DFT results

crystal  symmetry  theory  mean atomic volume [A^3/atom]  observed
tetragonal BaAgCuS2  #119  r²SCAN  21.0  -
monoclinic V2O5  #5  r²SCAN  10.3  V2O5 (Pmmn): volume = 12.65 Å³/atom (diffraction)
rhombohedral LaIr3  #166  PBE  18.8  -
CsNdTe2  R-3m  r²SCAN+rVV10  41.3  volume = 40.78 Å³/atom (diffraction)